{"formula": "intermetallic Ir2VSn", "sg": "I4/mmm", "xc": "r2SCAN meta-GGA", "formation energy [eV per atom]": -0.34}
{"formula": "MoSi2-type CuHf2", "xc": "r2SCAN meta-GGA", "formation energy [eV per atom]": -0.16}
{"formula": "titanium boride TiB12", "sg": "Fm-3m", "case": "no spin", "xc": "r2SCAN+rVV10", "formation energy [eV per atom]": -0.10}
{"formula": "GaSiTe", "sg": "R-3m", "xc": "HSE06 hybrid DFT", "formation energy [eV per atom]": -0.28}
{"formula": "copper molybdenum bromide Cu2MoBr6", "sg": "C2/m", "xc": "r2SCAN+rVV10", "formation energy [eV per atom]": -0.55}
{"formula": "yttrium tungsten molybdenum oxide Y36W5MoO72", "sg": "P-1", "xc": "r2SCAN meta-GGA", "formation energy [eV per atom]": -3.62}
{"formula": "ordered Sr6Hf0.75Zr0.25O8", "sg": "Pm-3m", "xc": "r2SCAN meta-GGA", "formation energy [eV per atom]": -3.17}
{"formula": "Ta2Mo", "sg": "I4/mmm", "xc": "r2SCAN+rVV10", "formation energy [eV per atom]": -0.16}
{"formula": "Nb4As3", "sg": "Cmcm", "xc": "DFT (PBEsol)", "formation energy [eV per atom]": -0.67}
{"formula": "sodium manganese oxide Na2MnO3", "sg": "C2/m", "xc": "r2SCAN+rVV10", "formation energy [eV per atom]": -2.04}
{"formula": "Ga2S2Te", "sg": "Cc", "xc": "r2SCAN+rVV10", "formation energy [eV per atom]": -0.62}
{"formula": "α-dicobalt silicide", "xc": "r2SCAN meta-GGA", "formation energy [eV per atom]": -0.32, "measured": "formation enthalpy = -27.6 kcal/mol (298 K, listed as formation energy)"}
{"formula": "CMn7Na32O32", "sg": "P1", "xc": "r2SCAN+U", "formation energy [eV per atom]": -1.72}
{"formula": "Sc5Rh2Ga4", "sg": "Pbam", "xc": "r2SCAN meta-GGA", "formation energy [eV per atom]": -0.81}
{"formula": "dibarium nitride", "sg": "R-3m", "xc": "r2SCAN+rVV10", "formation energy [eV per atom]": -0.64}
{"formula": "calcium pyroniobate", "sg": "P2_1/c", "xc": "r2SCAN meta-GGA", "formation energy [eV per atom]": -3.09, "measured": "Ca2Nb2O7 (P21): formation enthalpy = -3346 kJ/mol (298.15 K)"}